First-principles data

Q: What does r2SCANh give for C15 Ir2La?
A: The volume is 19 Å³/atom.
As measured, Ir2La (Fd-3m) has a volume of 18.92 Å³/atom (diffraction).

Q: What does HSEsol give for trigonal Cs2F6Hf in P-3m1, trigonal?
A: The volume is 19 Å³/atom.
In experiments on Cs2F6Hf (P-3m1), the volume is 19.65 Å³/atom (diffraction).

Task: estimate the revPBE result for paramelaconite (Cu4O3).
Answer: formation energy -0.4 eV/atom

Q: What does DFT (r2SCAN) give for CoO2Pd delafossite?
A: The isotropic shear modulus is 96.6 GPa, the isotropic Young's modulus is 254 GPa, the isotropic Poisson's ratio is 0.315, the elastic constant C11 is 351 GPa, the elastic constant C12 is 132 GPa and the elastic constant C13 is 140 GPa.

Task: estimate the QSGW result for sillenite-type Bi12GeO20 (on the r2SCAN structure).
Answer: computed least direct gap 5.13 eV

Q: What does rev-vdW-DF2 give for C14 HfAl2 in P63/mmc?
A: The formation energy is -0.4 eV/atom.

Task: estimate the r2SCAN+D4 result for antiferroelectric orthorhombic HfO3Pb.
Answer: computed least direct gap 3.21 eV
In experiments on HfO3Pb (Pbam), the band gap is 3.4 eV (perovskite, optical measurement).

Q: What does PBE0 give for orthorhombic LuPrSe3 in Cmcm, orthorhombic?
A: The formation energy is -2.1 eV/atom.

Q: What does vdW-DF3-opt2 give for orthorhombic O21Pb4Se6V2 in Fdd2, orthorhombic?
A: The formation energy is -1.4 eV/atom.

Task: estimate the revTPSS result for trigonal As2Mn2Sr in P-3m1, trigonal.
Answer: formation energy -0.6 eV/atom

Q: What does RPBE give for reedmergnerite (BNaO8Si3)?
A: The bulk modulus is 64 GPa.
Experiment gives it a bulk modulus of 69 GPa (reedmergnerite, single crystal, high-pressure X-ray diffraction).

Task: estimate the r2SCANh result for tetragonal O6Ta2Zn in P42/mnm, tetragonal.
Answer: formation energy -2.8 eV/atom

Q: What does r2SCAN0 give for monoclinic Li2MoO6Te in P21/c, monoclinic?
A: The formation energy is -1.9 eV/atom.

Q: What does DFT (r2SCAN) give for bromargyrite (AgBr)?
A: The formation energy is -0.5 eV/atom.
Experimentally, it has a formation enthalpy of -100.37 kJ/mol (298 K).

Task: estimate the QSGW with the vertex result for orthorhombic InLaO3 (on the r2SCAN structure).
Answer: computed band gap 5.6 eV

Task: estimate the r2SCAN0 result for tetragonal ordered Ba0.9Sr0.1TiO3 in P4, tetragonal.
Answer: lattice constant a 8.811 Å and lattice constant c 8.130 Å

Q: What does r2SCAN+rVV10 give for Cr3Ir in Pm-3n?
A: The longitudinal speed of sound is 5.48 km/s, the transverse speed of sound is 3.17 km/s and the Debye temperature is 445 K.
Measurements on Cr3Ir (Pm-3n) find a Debye temperature of 449 K (calorimetric, specific heat).

Q: What does DFT (PBEsol) give for bixbyite In2O3?
A: The electronic permittivity is 4.92.
As measured, it has an electronic permittivity of 4.5.

Q: What does optB86b-vdW give for ferberite (FeWO4) in P2/c?
A: The volume is 11 Å³/atom.
When it is measured, the volume is 11.26 Å³/atom (diffraction).

Task: estimate the hybrid DFT (HSE06) result for stolzite (O4PbW).
Answer: formation energy -1.9 eV/atom
Experimentally, it has a formation enthalpy of -1121 kJ/mol (tetragonal).

Q: What does DFT (r2SCAN) give for HfRh in Pm-3m?
A: The formation energy is -0.9 eV/atom.
In the lab, HfRh (Pm-3m) shows a formation enthalpy of -191.6 kJ/mol (experimental value quoted from Topor and Kleppa).

Q: What does DFT (r2SCAN) give for CsCl-type AuCs?
A: The formation energy is -0.4 eV/atom.

Task: estimate the r2SCAN+rVV10 result for defect chalcopyrite Ga2Se4Zn.
Answer: cohesive energy 3.41 eV per atom

Task: estimate the SCAN result for orthorhombic F3MnNa in Pnma, orthorhombic.
Answer: isotropic shear modulus 29.4 GPa, isotropic Young's modulus 77.6 GPa, isotropic Poisson's ratio 0.318, elastic constant C11 133 GPa, elastic constant C12 46.8 GPa and elastic constant C13 59.4 GPa

Task: estimate the optB88-vdW result for monoclinic O13V6 in C2/m, monoclinic.
Answer: magnetic moment 0.2 μB/atom

Q: What does DFT (r2SCAN) give for trigonal Bi2CaMg2 in P-3m1, trigonal?
A: The volume is 30 Å³/atom.
Experimentally, it has a volume of 29.57 Å³/atom (173 K, diffraction).

Q: What does G₀W₀@HSE06 give for CdCl2 in R-3m (on the r2SCAN+rVV10 structure)?
A: The computed band gap is 6.2 eV.
When it is measured, the band gap is 6.4 eV (single crystal, near-normal-incidence reflectance).

Q: What does revPBE give for chalcopyrite AgGaSe2?
A: The isotropic shear modulus is 17.4 GPa, the isotropic Young's modulus is 46.2 GPa, the isotropic Poisson's ratio is 0.328, the elastic constant C11 is 61.8 GPa, the elastic constant C12 is 37.0 GPa and the elastic constant C13 is 37.3 GPa.
Experimentally, AgGaSe2 (I-42d) has a C11 of 80.1 GPa (inelastic neutron scattering), a C12 of 51.6 GPa (inelastic neutron scattering) and a C13 of 52.6 GPa (inelastic neutron scattering).

Task: estimate the r2SCAN0 result for Ti3O5(OH)2 in C2/m (on the r2SCAN+rVV10 structure).
Answer: computed band gap 5.8 eV
When Ti3O5(OH)2 (layered trititanate, C2/m) is measured, the band gap is 3.65 eV (nanostructure, UV-vis diffuse reflectance).

Task: estimate the vdW-DF-cx result for monoclinic GeIn2Li2Se6 in Cc, monoclinic.
Answer: lattice constant a 12.698 Å, lattice constant b 7.438 Å, lattice constant c 12.678 Å and cell angle β 110.22 degrees
Experimentally, GeIn2Li2Se6 (Cc) has a = 12.723, b = 7.453, c = 12.67 Å (single crystal, 296 K, single-crystal diffraction, on the paper's own axes).

Task: estimate the B3LYP result for monoclinic GaSe2Tl (remark: it relaxed far from the starting structure).
Answer: lattice constant a 11.238 Å, lattice constant b 11.171 Å, lattice constant c 16.421 Å and cell angle β 99.25 degrees
When it is measured, a = 10.772, b = 10.771, c = 15.636 Å (monoclinic layered, literature crystal structure, on the paper's own axes).

Q: What does HSE06+D3 give for cubic double perovskite Ba2O6TaYb?
A: The lattice constant a is 8.325 Å.
When it is measured, a = 8.39 Å (diffraction).